## Sn2Pb2P2BrCl in P2/m
LDA results
remark: doubtful: it includes the strain energy of another functional's geometry
enthalpy of mixing ΔH_mix from the P2/m end members SnPbPBr and SnPbPCl: -0.030 meV/atom

## SnMg₂SiN₄ in Pc, no. 7
PET-OMat-S (machine-learned potential) results
Hill-averaged shear modulus GH: 77.24 GPa
modulus of elasticity (Hill average): 195.4 GPa
maximum zone-centre phonon frequency ω_max of the modelled cell: 810.3 cm⁻¹
Poisson's ratio (Hill): 0.265
aggregate compressional wave velocity VP: 7.616 km/s
polycrystalline shear wave velocity: 4.305 km/s

## BiSb₃Se₃Te₃ in Pm, no. 6, neutral Te vacancy (next to 1 Bi and 2 Sb), 40-atom supercell
PBE+D3(BJ) results
calculated largest gap near EF: 0.308 eV
calculated HOMO-LUMO gap: 0.308 eV

## indium gallium magnesium oxide (InGaMgO₄) in R3m, no. 160, (112̄0) facet, thickness t = 6.7 Å
PBE0 results
ionization energy: 7.44 eV

## gold in Fm3̄m, no. 225
SevenNet-0 (machine-learned potential) results
volume per atom: 18.1 Å³/atom
measured: volume = 16.96 Å³/atom (diffraction)

## H₄FeMnO₄ in P2/m, no. 10, nanosheet, 1L nanosheet
HSE06 results
remark: not the ground state
maximum atom-resolved spin moment: 4.308 Bohr magnetons

## Co₂SbAsS₂ in P2₁, no. 4
PET-OMat-S (machine-learned potential) results
Hill-averaged shear modulus GH: 79.95 GPa
modulus of elasticity (Hill average): 197.3 GPa
Poisson's ratio (Hill): 0.234
aggregate compressional wave velocity VP: 5.854 km/s
polycrystalline shear wave velocity: 3.449 km/s
Debye temperature (elastic): 455.5 K

## Bi₄SeS₃I₄ in Pm, no. 6
r2SCAN results
remark: doubtful
orientationally averaged effective hole mass (harmonic average): 2.772 m₀

## stishovite (silicon dioxide), (001) facet, thickness t = 5.4 Å
PBEsol results
mean NN distance: 1.683 Å
shortest interatomic contact: 1.682 Å

## half-Heusler SnInLi in F4̄3m, no. 216, (110) facet, thickness t = 11.8 Å
PBE results
remark: doubtful
DOS near EF (about ±0.2 eV): 0.104 states/eV per atom

## CdZnGeO4 in Pmc21
MACE-MPA-0 (machine-learned potential) results
volume per atom: 11.2 Å³/atom

## Ge₂N₂O in Cmc2₁, no. 36, (010) facet, thickness t = 11.6 Å
PBE+D3 results
calculated E_gap: 1.82 eV